Relaxed structures from a DFT study of W on Sb's site in Sb2S3 (Pnma)

They can include metastable forms and reference structures, such as a clean host or a free molecule. Learned potentials proposed many of the starting structures, and made any amorphous part.

A periodic cell (36 S, 23 Sb and 1 W atoms, charge +3), relaxed in DD-RSH-CAM with forces of up to 0.14 eV/Å left:
60
Lattice="0 0 -11.2231 0 -11.4668 0 -11.522 0 0" pbc="T T T"
Sb -7.512 -10.253 -11.201
Sb -5.459 -6.99 -10.586
S -10.461 -0.72 -10.575
Sb -9.329 -6.835 -10.428
Sb -1.604 -7.027 -10.324
S -2.276 -1.449 -10.159
S -5.895 -1.51 -10.067
S -1.459 -9.469 -9.723
S -9.607 -9.211 -9.733
S -5.591 -9.26 -9.555
Sb -0.218 -2.168 -9.002
Sb -4.021 -2.634 -8.857
S -3.513 -6.492 -8.741
S -7.554 -6.355 -8.74
S -11.359 -6.321 -8.638
Sb -7.714 -2.457 -8.617
S -4.006 -0.596 -7.329
S -7.959 -0.404 -7.321
S -0.206 -0.422 -7.25
Sb -7.529 -8.334 -7.176
Sb -3.675 -8.451 -7.081
Sb -11.33 -8.35 -7.102
S -6.15 -3.335 -6.827
S -2.024 -3.444 -6.62
S -9.788 -3.45 -6.52
S -5.572 -7.252 -6.03
S -9.43 -7.222 -5.912
S -1.768 -7.319 -5.82
Sb -5.973 -1.153 -5.629
Sb -2.165 -1.217 -5.614
Sb -9.838 -1.204 -5.516
Sb -0.216 -4.488 -4.947
Sb -7.966 -4.535 -4.787
Sb -4.012 -4.617 -4.668
S -11.343 -10.015 -4.558
S -7.53 -9.987 -4.495
S -3.673 -10.027 -4.473
S -4.136 -2.292 -3.962
S -7.827 -2.294 -3.823
S -0.18 -2.318 -3.816
Sb -1.724 -8.908 -3.365
Sb -9.433 -8.862 -3.331
Sb -5.612 -8.91 -3.191
S -9.763 -5.199 -3.108
S -2.14 -5.177 -3.098
S -5.904 -5.241 -3.03
S -5.604 -10.935 -1.711
S -9.581 -10.778 -1.71
S -1.522 -10.84 -1.568
Sb -9.772 -3.198 -1.643
Sb -5.92 -3.267 -1.486
Sb -2.101 -3.186 -1.497
S -11.268 -8.041 -1.125
S -7.49 -7.996 -0.976
S -3.677 -8.026 -1.009
S -7.878 -4.253 -0.269
S -0.187 -4.231 -0.316
W -11.318 -10.068 -0.166
S -3.958 -4.338 -0.224
Sb -3.687 -10.279 -0.017

A periodic cell (36 S, 23 Sb and 1 W atoms, charge +2, net moment 1 μB), relaxed in DD-RSH-CAM:
60
Lattice="0 0 -11.2231 0 -11.4668 0 -11.522 0 0" pbc="T T T"
Sb -3.668 -10.284 -11.215
S -10.454 -0.798 -10.587
Sb -5.506 -6.992 -10.527
Sb -1.649 -6.979 -10.537
Sb -9.384 -6.912 -10.5
S -2.219 -1.463 -10.135
S -5.846 -1.549 -10.027
S -1.502 -9.38 -9.766
S -9.633 -9.263 -9.737
S -5.6 -9.28 -9.56
Sb -0.169 -2.218 -8.983
S -3.601 -6.487 -8.762
S -7.547 -6.397 -8.78
S -11.378 -6.322 -8.754
Sb -3.955 -2.669 -8.85
Sb -7.654 -2.521 -8.588
S -3.955 -0.633 -7.319
S -7.908 -0.452 -7.309
Sb -11.375 -8.293 -7.193
Sb -7.562 -8.338 -7.169
S -0.155 -0.445 -7.245
Sb -3.703 -8.397 -7.145
S -6.088 -3.361 -6.783
S -1.986 -3.472 -6.566
S -9.739 -3.465 -6.49
S -5.613 -7.278 -5.992
S -9.463 -7.191 -5.971
S -1.793 -7.289 -5.871
Sb -5.904 -1.164 -5.601
Sb -2.105 -1.223 -5.599
Sb -9.794 -1.206 -5.509
Sb -0.15 -4.515 -4.904
Sb -7.904 -4.567 -4.75
Sb -3.939 -4.633 -4.673
S -11.356 -9.998 -4.561
S -3.679 -10.077 -4.477
S -7.563 -10.001 -4.518
S -4.083 -2.308 -3.942
S -7.777 -2.312 -3.808
S -0.132 -2.335 -3.792
Sb -1.739 -8.957 -3.341
Sb -9.461 -8.84 -3.308
Sb -5.627 -8.971 -3.234
S -9.716 -5.209 -3.071
S -2.093 -5.185 -3.068
S -5.856 -5.235 -3.016
S -5.624 -10.971 -1.725
S -9.589 -10.789 -1.736
S -1.525 -10.893 -1.583
Sb -9.718 -3.178 -1.628
Sb -5.877 -3.262 -1.472
Sb -2.054 -3.185 -1.48
S -11.331 -8.004 -1.088
S -3.685 -8.066 -1.032
S -7.516 -8.049 -1.01
S -7.832 -4.255 -0.262
S -0.13 -4.232 -0.317
W -11.318 -10.161 -0.169
S -3.915 -4.339 -0.217
Sb -7.522 -10.301 -0.029

A periodic cell (36 S, 23 Sb and 1 W atoms, charge +1, net moment 2 μB), relaxed in DD-RSH-CAM:
60
Lattice="0 0 -11.2231 0 -11.4668 0 -11.522 0 0" pbc="T T T"
Sb -3.632 -10.32 -11.198
Sb -1.666 -6.988 -10.562
S -10.435 -0.839 -10.573
Sb -5.525 -7.003 -10.504
Sb -9.412 -6.919 -10.541
S -2.196 -1.473 -10.124
S -5.833 -1.566 -10.008
S -1.548 -9.357 -9.741
S -9.611 -9.231 -9.702
S -5.621 -9.234 -9.493
Sb -0.151 -2.258 -8.978
S -3.602 -6.437 -8.769
S -11.396 -6.301 -8.785
S -7.576 -6.339 -8.795
Sb -3.94 -2.683 -8.847
Sb -7.64 -2.543 -8.579
S -3.939 -0.643 -7.319
S -7.898 -0.462 -7.314
S -0.144 -0.467 -7.252
Sb -3.708 -8.352 -7.185
Sb -11.384 -8.254 -7.207
Sb -7.561 -8.29 -7.226
S -6.07 -3.363 -6.773
S -9.73 -3.466 -6.481
S -1.982 -3.478 -6.545
S -5.619 -7.267 -5.999
S -9.47 -7.167 -5.973
S -1.799 -7.254 -5.892
Sb -5.896 -1.157 -5.595
Sb -2.096 -1.216 -5.593
Sb -9.786 -1.198 -5.51
Sb -0.14 -4.526 -4.899
Sb -7.896 -4.577 -4.738
Sb -3.923 -4.639 -4.674
S -11.376 -10.005 -4.563
S -7.581 -10.009 -4.553
S -3.685 -10.099 -4.489
S -4.076 -2.309 -3.946
S -7.764 -2.311 -3.813
S -0.12 -2.336 -3.796
Sb -1.759 -8.997 -3.298
Sb -9.474 -8.885 -3.306
Sb -5.64 -9.017 -3.241
S -9.703 -5.2 -3.058
S -2.083 -5.175 -3.058
S -5.847 -5.223 -3.009
S -5.652 -11 -1.754
S -9.545 -10.831 -1.744
S -1.58 -10.897 -1.589
Sb -9.709 -3.148 -1.635
Sb -5.868 -3.238 -1.477
Sb -2.046 -3.163 -1.483
S -11.353 -8.013 -1.07
S -7.512 -8.056 -1.007
S -3.71 -8.098 -1.015
S -7.826 -4.224 -0.272
S -0.116 -4.215 -0.33
S -3.905 -4.321 -0.228
Sb -7.562 -10.323 -0.06
W -11.303 -10.19 -0.114

A periodic cell (36 S, 23 Sb and 1 W atoms, net moment 3 μB), relaxed in DD-RSH-CAM:
60
Lattice="0 0 -11.2231 0 -11.4668 0 -11.522 0 0" pbc="T T T"
Sb -3.563 -10.336 -11.208
Sb -1.676 -6.992 -10.597
Sb -9.449 -6.927 -10.585
Sb -5.554 -7.001 -10.468
S -10.307 -0.969 -10.48
S -2.177 -1.492 -10.138
S -5.837 -1.542 -10.025
S -1.544 -9.34 -9.72
S -9.569 -9.223 -9.68
S -5.625 -9.218 -9.456
Sb -0.13 -2.346 -9.022
S -3.612 -6.417 -8.777
S -11.388 -6.301 -8.814
S -7.579 -6.314 -8.788
Sb -3.953 -2.667 -8.85
Sb -7.668 -2.493 -8.615
S -3.942 -0.633 -7.33
S -0.158 -0.527 -7.279
S -7.903 -0.435 -7.314
Sb -7.548 -8.268 -7.247
Sb -3.692 -8.329 -7.189
Sb -11.379 -8.232 -7.211
S -6.088 -3.35 -6.795
S -9.733 -3.461 -6.486
S -2.011 -3.49 -6.526
S -5.607 -7.265 -5.989
S -9.469 -7.156 -5.97
S -1.786 -7.2 -5.94
Sb -5.928 -1.156 -5.606
Sb -2.109 -1.213 -5.602
Sb -9.824 -1.184 -5.533
Sb -0.144 -4.533 -4.884
Sb -7.912 -4.561 -4.748
Sb -3.928 -4.633 -4.693
S -7.583 -10.022 -4.551
S -3.685 -10.115 -4.484
S -11.389 -10.007 -4.532
S -4.085 -2.309 -3.951
S -7.768 -2.296 -3.819
S -0.132 -2.325 -3.808
Sb -5.636 -9.042 -3.252
Sb -9.479 -8.916 -3.277
Sb -1.772 -9.017 -3.212
S -9.705 -5.164 -3.055
S -2.089 -5.171 -3.067
S -5.857 -5.22 -3.012
S -5.633 -11.009 -1.752
S -9.525 -10.858 -1.712
S -1.577 -10.942 -1.581
Sb -9.722 -3.097 -1.594
Sb -5.88 -3.226 -1.511
Sb -2.062 -3.157 -1.483
S -11.363 -8.006 -1.075
S -7.502 -8.069 -1.015
S -3.71 -8.106 -1.005
S -0.123 -4.244 -0.357
S -7.83 -4.192 -0.275
S -3.919 -4.315 -0.245
Sb -7.548 -10.327 -0.054
W -11.255 -10.193 -0.039

A periodic cell (36 S, 23 Sb and 1 W atoms, charge -1, net moment 2 μB), relaxed in DD-RSH-CAM:
60
Lattice="0 0 -11.2231 0 -11.4668 0 -11.522 0 0" pbc="T T T"
Sb -3.576 -10.36 -11.22
S -10.654 -0.827 -10.826
Sb -9.456 -6.896 -10.567
Sb -1.71 -6.947 -10.626
Sb -5.558 -7.011 -10.544
S -2.353 -1.474 -10.193
S -6.105 -1.507 -10.069
S -1.565 -9.323 -9.78
S -9.643 -9.222 -9.74
S -5.665 -9.224 -9.501
Sb -4.121 -2.602 -9
Sb -11.17 -2.321 -8.969
S -7.631 -6.352 -8.814
S -3.624 -6.434 -8.8
S -11.417 -6.311 -8.818
Sb -7.986 -2.682 -8.698
Sb -7.579 -8.31 -7.264
S -3.98 -0.658 -7.3
S -7.827 -0.65 -7.268
S -11.473 -0.53 -7.255
Sb -11.401 -8.252 -7.217
Sb -3.716 -8.337 -7.212
S -1.981 -3.531 -6.504
S -9.65 -3.488 -6.376
S -5.854 -3.533 -6.416
S -5.641 -7.253 -6.044
S -9.487 -7.164 -6.013
S -1.811 -7.204 -5.956
Sb -5.832 -1.255 -5.558
Sb -2.05 -1.282 -5.61
Sb -9.686 -1.196 -5.49
Sb -7.765 -4.579 -4.739
Sb -3.906 -4.571 -4.709
Sb -0.189 -4.57 -4.707
S -7.614 -9.969 -4.582
S -11.42 -9.94 -4.564
S -3.702 -10.062 -4.507
S -3.905 -2.284 -3.801
S -0.104 -2.313 -3.758
S -7.725 -2.374 -3.683
Sb -5.659 -9.004 -3.266
Sb -1.806 -8.912 -3.29
Sb -9.499 -8.821 -3.345
S -9.703 -5.24 -3.013
S -5.786 -5.218 -2.968
S -2.014 -5.142 -2.947
S -5.674 -10.996 -1.794
S -9.557 -10.763 -1.793
S -1.623 -10.847 -1.648
Sb -9.692 -3.206 -1.636
Sb -5.86 -3.213 -1.479
Sb -2.002 -3.089 -1.318
S -11.406 -7.947 -1.137
S -3.742 -8.068 -1.029
S -7.517 -8.039 -1.033
S -7.796 -4.249 -0.251
S -3.913 -4.323 -0.206
S -0.028 -4.215 -0.195
Sb -7.551 -10.324 -0.104
W -11.305 -10.133 -0.13

A periodic cell (36 S, 23 Sb and 1 W atoms, charge -2, net moment 3 μB), relaxed in DD-RSH-CAM:
60
Lattice="0 0 -11.2231 0 -11.4668 0 -11.522 0 0" pbc="T T T"
S -10.508 -0.858 -10.813
Sb -1.741 -6.935 -10.664
Sb -9.504 -6.895 -10.607
Sb -5.598 -7.01 -10.524
S -2.34 -1.462 -10.217
S -6.091 -1.523 -10.056
S -1.604 -9.298 -9.793
S -9.648 -9.211 -9.75
S -5.69 -9.219 -9.491
Sb -4.103 -2.602 -9.011
Sb -11.065 -2.373 -9.018
S -3.662 -6.42 -8.806
S -11.437 -6.31 -8.842
S -7.646 -6.348 -8.811
Sb -7.969 -2.777 -8.662
Sb -7.581 -8.304 -7.281
S -7.808 -0.698 -7.278
S -3.954 -0.657 -7.305
S -11.428 -0.575 -7.268
Sb -3.728 -8.325 -7.222
Sb -11.414 -8.249 -7.245
S -1.975 -3.55 -6.479
S -5.818 -3.545 -6.388
S -9.615 -3.509 -6.344
S -5.647 -7.25 -6.04
S -9.504 -7.163 -6.032
S -1.818 -7.187 -5.99
Sb -5.805 -1.265 -5.552
Sb -2.018 -1.291 -5.624
Sb -9.663 -1.195 -5.505
Sb -7.758 -4.584 -4.699
Sb -3.89 -4.568 -4.685
Sb -0.178 -4.583 -4.661
S -7.637 -9.972 -4.595
S -11.441 -9.932 -4.562
S -3.722 -10.06 -4.521
S -3.878 -2.276 -3.788
S -0.091 -2.311 -3.752
S -7.696 -2.367 -3.667
Sb -9.515 -8.819 -3.354
Sb -5.678 -9.023 -3.268
Sb -1.832 -8.917 -3.27
S -9.688 -5.217 -2.985
S -5.766 -5.205 -2.928
S -2.001 -5.136 -2.92
S -5.699 -11.008 -1.804
S -9.583 -10.758 -1.807
S -1.655 -10.873 -1.67
Sb -9.711 -3.143 -1.605
Sb -5.853 -3.18 -1.462
Sb -1.993 -3.046 -1.276
S -11.435 -7.895 -1.143
S -3.766 -8.07 -1.043
S -7.541 -8.044 -1.049
S -3.896 -4.315 -0.197
S -7.797 -4.212 -0.246
S -0.017 -4.235 -0.211
Sb -7.629 -10.327 -0.107
W -11.349 -10.109 -0.144
Sb -3.588 -10.366 -0.021

A periodic cell (36 S, 23 Sb and 1 W atoms, charge -3, net moment 2 μB), relaxed in DD-RSH-CAM with forces of up to 0.11 eV/Å left:
60
Lattice="0 0 -11.2231 0 -11.4668 0 -11.522 0 0" pbc="T T T"
Sb -3.492 -10.328 -11.17
S -10.502 -0.866 -10.803
Sb -1.791 -6.746 -10.661
Sb -9.564 -6.905 -10.629
Sb -5.616 -7.015 -10.522
S -2.323 -1.511 -10.204
S -6.061 -1.542 -10.04
S -1.55 -9.354 -9.808
S -9.665 -9.204 -9.741
S -5.696 -9.213 -9.478
Sb -4.085 -2.665 -9.001
Sb -11.031 -2.402 -9.007
S -3.672 -6.418 -8.807
S -11.464 -6.257 -8.845
S -7.665 -6.345 -8.817
Sb -7.966 -2.789 -8.669
Sb -7.599 -8.294 -7.292
Sb -11.44 -8.239 -7.291
S -7.795 -0.702 -7.292
S -3.92 -0.681 -7.326
S -11.418 -0.59 -7.294
Sb -3.742 -8.349 -7.233
S -1.96 -3.562 -6.473
S -9.613 -3.515 -6.355
S -5.795 -3.54 -6.399
S -5.65 -7.247 -6.062
S -9.536 -7.172 -6.045
S -1.839 -7.198 -6.003
Sb -5.787 -1.266 -5.554
Sb -2.003 -1.299 -5.635
Sb -9.639 -1.203 -5.512
Sb -7.745 -4.586 -4.706
Sb -3.885 -4.567 -4.663
S -7.651 -9.961 -4.612
S -11.472 -9.949 -4.558
Sb -0.168 -4.593 -4.645
S -3.733 -10.072 -4.511
S -3.863 -2.261 -3.8
S -0.077 -2.315 -3.757
S -7.682 -2.342 -3.728
Sb -5.703 -9.034 -3.256
Sb -1.854 -8.923 -3.266
Sb -9.552 -8.83 -3.347
S -9.655 -5.195 -2.988
S -5.777 -5.155 -2.914
S -1.993 -5.157 -2.921
S -5.737 -11.013 -1.808
S -9.591 -10.772 -1.813
S -1.645 -10.877 -1.653
Sb -9.693 -3.104 -1.599
Sb -5.877 -3.119 -1.41
Sb -1.992 -3.049 -1.223
S -7.561 -8.057 -1.057
S -11.463 -7.906 -1.102
S -3.763 -8.057 -1.015
Sb -7.624 -10.356 -0.151
S -3.9 -4.332 -0.199
S -11.506 -4.245 -0.236
S -7.803 -4.193 -0.242
W -11.344 -10.115 -0.135

A periodic cell (36 S, 23 Sb and 1 W atoms, charge -3), relaxed in DD-RSH-CAM with forces of up to 0.10 eV/Å left:
60
Lattice="0 0 -11.2231 0 -11.4668 0 -11.522 0 0" pbc="T T T"
Sb -3.56 -10.313 -11.206
S -10.683 -0.828 -10.842
Sb -1.756 -6.874 -10.701
Sb -9.529 -6.903 -10.625
Sb -5.595 -6.989 -10.499
S -2.354 -1.498 -10.168
S -6.072 -1.516 -10.027
S -1.545 -9.34 -9.863
S -9.674 -9.212 -9.775
S -5.68 -9.185 -9.46
Sb -4.109 -2.672 -8.993
Sb -11.105 -2.408 -8.977
S -3.617 -6.432 -8.794
S -11.455 -6.284 -8.848
S -7.672 -6.341 -8.82
Sb -7.989 -2.741 -8.7
Sb -7.621 -8.286 -7.285
Sb -11.406 -8.25 -7.321
S -7.806 -0.693 -7.276
S -3.929 -0.69 -7.301
S -11.435 -0.584 -7.277
Sb -3.749 -8.345 -7.237
S -1.953 -3.563 -6.459
S -5.815 -3.555 -6.383
S -9.618 -3.52 -6.341
S -5.665 -7.256 -6.052
S -9.522 -7.16 -6.05
S -1.829 -7.254 -5.97
Sb -2.001 -1.296 -5.627
Sb -5.773 -1.282 -5.532
Sb -9.64 -1.205 -5.51
Sb -7.755 -4.594 -4.698
Sb -3.876 -4.581 -4.655
S -7.659 -9.994 -4.608
Sb -0.165 -4.592 -4.64
S -3.739 -10.109 -4.514
S -11.438 -9.999 -4.533
S -3.873 -2.269 -3.792
S -7.683 -2.358 -3.688
S -0.073 -2.32 -3.729
Sb -9.523 -8.854 -3.366
Sb -5.695 -9.022 -3.327
Sb -1.841 -8.933 -3.345
S -9.667 -5.206 -2.97
S -5.766 -5.171 -2.912
S -1.995 -5.129 -2.893
S -5.715 -10.988 -1.838
S -9.577 -10.745 -1.783
S -1.637 -10.808 -1.637
Sb -9.671 -3.102 -1.623
Sb -5.856 -3.133 -1.435
Sb -1.986 -3.016 -1.234
S -11.435 -7.921 -1.091
S -7.52 -8.013 -1.037
S -3.779 -8.038 -1.011
S -7.777 -4.208 -0.251
Sb -7.591 -10.324 -0.184
W -11.342 -10.162 -0.163
S -3.906 -4.305 -0.198
S -11.49 -4.182 -0.208

A periodic cell (36 S, 23 Sb and 1 W atoms, charge -3, net moment 2 μB), relaxed in DD-RSH-CAM with forces of up to 0.10 eV/Å left:
60
Lattice="0 0 -11.2231 0 -11.4668 0 -11.522 0 0" pbc="T T T"
S -10.561 -0.878 -10.851
Sb -1.747 -6.946 -10.676
Sb -9.509 -6.92 -10.629
Sb -5.614 -7.01 -10.48
S -2.328 -1.47 -10.189
S -6.066 -1.527 -10.043
S -1.613 -9.316 -9.817
S -9.676 -9.228 -9.773
S -5.698 -9.224 -9.484
Sb -4.095 -2.628 -9.001
Sb -11.03 -2.381 -9.016
S -7.654 -6.356 -8.792
S -3.663 -6.428 -8.783
S -11.449 -6.319 -8.843
Sb -7.958 -2.779 -8.666
S -7.784 -0.704 -7.28
S -3.931 -0.68 -7.298
S -11.397 -0.591 -7.277
Sb -7.615 -8.288 -7.218
Sb -3.73 -8.31 -7.161
Sb -11.434 -8.214 -7.186
S -1.942 -3.554 -6.479
S -5.812 -3.552 -6.384
S -9.59 -3.511 -6.346
S -5.681 -7.256 -6.001
S -9.544 -7.137 -6.004
S -1.872 -7.172 -5.934
Sb -1.992 -1.303 -5.606
Sb -5.761 -1.28 -5.534
Sb -9.624 -1.191 -5.514
Sb -7.739 -4.595 -4.702
Sb -3.866 -4.592 -4.66
Sb -0.167 -4.603 -4.651
S -11.453 -9.95 -4.584
S -7.67 -9.997 -4.627
S -3.725 -10.097 -4.543
S -3.85 -2.273 -3.793
S -7.672 -2.378 -3.654
S -0.065 -2.323 -3.745
Sb -5.723 -9.024 -3.371
Sb -9.555 -8.816 -3.427
Sb -1.887 -8.923 -3.337
S -9.668 -5.223 -2.974
S -5.74 -5.205 -2.919
S -1.99 -5.12 -2.918
S -5.736 -10.975 -1.839
S -9.599 -10.733 -1.823
S -1.669 -10.854 -1.689
Sb -9.698 -3.133 -1.621
Sb -5.836 -3.17 -1.454
Sb -1.976 -2.992 -1.213
S -7.543 -8.016 -1.053
S -11.434 -7.883 -1.127
S -3.787 -8.048 -1.042
S -7.772 -4.209 -0.255
Sb -7.632 -10.304 -0.152
W -11.36 -10.099 -0.17
S -3.874 -4.31 -0.192
S -0.01 -4.236 -0.225
Sb -3.597 -10.317 -0.033

A periodic cell (36 S and 24 Sb atoms), relaxed in HSE06 with forces of up to 0.10 eV/Å left:
60
Lattice="0 0 -11.2231 0 -11.4668 0 -11.522 0 0" pbc="T T T"
Sb -11.482 -10.288 -11.201
Sb -9.499 -6.933 -10.489
Sb -5.66 -6.933 -10.478
Sb -1.816 -6.927 -10.468
S -9.605 -1.483 -10.161
S -1.911 -1.463 -10.175
S -5.767 -1.466 -10.131
S -9.556 -9.173 -9.498
S -5.718 -9.165 -9.484
S -1.872 -9.165 -9.486
Sb -7.686 -2.547 -8.884
Sb -3.851 -2.518 -8.877
Sb -0.01 -2.539 -8.921
S -11.468 -6.276 -8.747
S -7.627 -6.28 -8.748
S -3.789 -6.268 -8.744
S -11.519 -0.562 -7.379
S -7.697 -0.561 -7.369
S -3.805 -0.543 -7.364
Sb -11.473 -8.23 -7.181
Sb -7.625 -8.245 -7.205
Sb -3.787 -8.242 -7.213
S -9.594 -3.446 -6.598
S -5.735 -3.427 -6.637
S -1.894 -3.442 -6.58
S -1.872 -7.153 -5.957
S -9.541 -7.176 -5.942
S -5.705 -7.197 -5.94
Sb -9.615 -1.188 -5.658
Sb -5.785 -1.218 -5.611
Sb -1.932 -1.183 -5.635
Sb -7.706 -4.566 -4.857
Sb -3.859 -4.558 -4.857
Sb -0.037 -4.538 -4.89
S -11.51 -10.026 -4.542
S -7.661 -10.046 -4.544
S -3.817 -10.035 -4.543
S -11.514 -2.32 -3.876
S -7.656 -2.305 -3.912
S -3.841 -2.304 -3.897
Sb -9.578 -8.991 -3.271
Sb -5.738 -8.975 -3.301
Sb -1.901 -8.982 -3.263
S -9.555 -5.196 -3.138
S -5.744 -5.198 -3.124
S -1.931 -5.185 -3.142
S -1.891 -10.952 -1.731
S -9.573 -10.949 -1.73
S -5.721 -10.944 -1.745
Sb -9.56 -3.232 -1.594
Sb -5.723 -3.231 -1.585
Sb -1.889 -3.214 -1.602
S -11.479 -8.061 -0.993
S -7.644 -8.061 -0.995
S -3.801 -8.053 -0.996
S -11.485 -4.306 -0.365
S -7.64 -4.3 -0.327
S -3.802 -4.292 -0.335
Sb -7.634 -10.298 -0.007
Sb -3.806 -10.291 -0.018

A periodic cell (36 S, 23 Sb and 1 W atoms, charge +3), relaxed in HSE06 with forces of up to 0.11 eV/Å left:
60
Lattice="0 0 -11.2231 0 -11.4668 0 -11.522 0 0" pbc="T T T"
Sb -7.522 -10.249 -11.197
Sb -5.463 -6.986 -10.598
S -10.479 -0.707 -10.573
Sb -9.314 -6.838 -10.422
Sb -1.611 -7.028 -10.319
S -2.269 -1.448 -10.162
S -5.885 -1.509 -10.065
S -1.459 -9.47 -9.712
S -9.62 -9.209 -9.729
S -5.588 -9.249 -9.554
Sb -0.222 -2.162 -8.999
Sb -4.011 -2.627 -8.861
S -3.519 -6.503 -8.746
S -7.545 -6.347 -8.735
S -11.359 -6.336 -8.645
Sb -7.707 -2.457 -8.627
S -3.997 -0.6 -7.332
S -7.956 -0.414 -7.319
S -0.204 -0.415 -7.252
Sb -7.546 -8.331 -7.183
Sb -3.671 -8.44 -7.075
Sb -11.332 -8.347 -7.096
S -6.15 -3.324 -6.824
S -2.017 -3.441 -6.615
S -9.779 -3.443 -6.516
S -5.587 -7.265 -6.037
S -9.436 -7.227 -5.911
S -1.765 -7.323 -5.817
Sb -2.159 -1.212 -5.616
Sb -5.958 -1.147 -5.624
Sb -9.843 -1.198 -5.516
Sb -0.214 -4.488 -4.95
Sb -7.972 -4.546 -4.779
Sb -4.015 -4.625 -4.667
S -11.344 -10.004 -4.551
S -7.525 -9.982 -4.497
S -3.681 -10.027 -4.476
S -4.13 -2.299 -3.961
S -7.821 -2.301 -3.831
S -0.178 -2.326 -3.816
Sb -1.732 -8.919 -3.375
Sb -9.428 -8.87 -3.336
Sb -5.611 -8.92 -3.196
S -9.761 -5.21 -3.099
S -2.143 -5.17 -3.101
S -5.899 -5.238 -3.028
S -5.611 -10.93 -1.706
S -9.581 -10.768 -1.708
S -1.524 -10.841 -1.568
Sb -9.77 -3.203 -1.643
Sb -5.915 -3.273 -1.479
Sb -2.097 -3.194 -1.494
S -11.269 -8.035 -1.129
S -7.496 -8 -0.979
S -3.68 -8.031 -1.011
S -7.875 -4.252 -0.272
S -0.183 -4.233 -0.318
W -11.332 -10.057 -0.173
S -3.955 -4.334 -0.224
Sb -3.698 -10.28 -0.018

A periodic cell (36 S, 23 Sb and 1 W atoms, charge +3), relaxed in DD-RSH-CAM:
60
Lattice="0 0 -11.2231 0 -11.4668 0 -11.522 0 0" pbc="T T T"
Sb -7.747 -10.25 -11.197
Sb -5.501 -6.969 -10.603
S -10.461 -0.653 -10.576
Sb -9.336 -6.81 -10.467
Sb -1.656 -7.009 -10.31
S -2.223 -1.446 -10.158
S -5.814 -1.509 -10.042
S -1.522 -9.463 -9.727
S -9.664 -9.15 -9.703
S -5.608 -9.234 -9.547
Sb -0.166 -2.156 -9.019
Sb -3.944 -2.662 -8.867
S -7.559 -6.344 -8.752
S -3.554 -6.463 -8.721
S -11.431 -6.305 -8.629
Sb -7.636 -2.481 -8.597
S -3.918 -0.626 -7.317
S -7.918 -0.422 -7.322
Sb -7.59 -8.33 -7.208
S -0.145 -0.423 -7.245
Sb -3.744 -8.443 -7.125
Sb -11.371 -8.337 -7.129
S -6.073 -3.355 -6.811
S -1.936 -3.454 -6.605
S -9.726 -3.463 -6.5
S -5.629 -7.273 -6.029
S -9.466 -7.215 -5.941
S -1.82 -7.339 -5.786
Sb -5.874 -1.184 -5.601
Sb -2.075 -1.214 -5.622
Sb -9.741 -1.197 -5.531
Sb -0.184 -4.486 -4.962
Sb -7.912 -4.565 -4.775
S -11.371 -10 -4.56
Sb -3.979 -4.652 -4.639
S -3.734 -10.058 -4.49
S -7.583 -10.012 -4.505
S -4.083 -2.306 -3.969
S -7.756 -2.311 -3.833
S -0.107 -2.347 -3.787
Sb -1.776 -8.862 -3.464
Sb -9.464 -8.84 -3.344
Sb -5.655 -8.94 -3.231
S -9.68 -5.223 -3.084
S -2.1 -5.188 -3.084
S -5.84 -5.247 -2.997
S -5.722 -10.929 -1.699
S -9.611 -10.744 -1.715
Sb -9.712 -3.208 -1.664
S -1.549 -10.853 -1.574
Sb -2.035 -3.186 -1.503
Sb -5.847 -3.267 -1.445
S -11.343 -8.054 -1.126
S -3.745 -8.031 -1.025
S -7.556 -7.97 -0.935
S -0.128 -4.224 -0.32
W -11.491 -10.084 -0.185
S -3.887 -4.345 -0.2
S -7.804 -4.247 -0.247
Sb -3.906 -10.254 -0.011
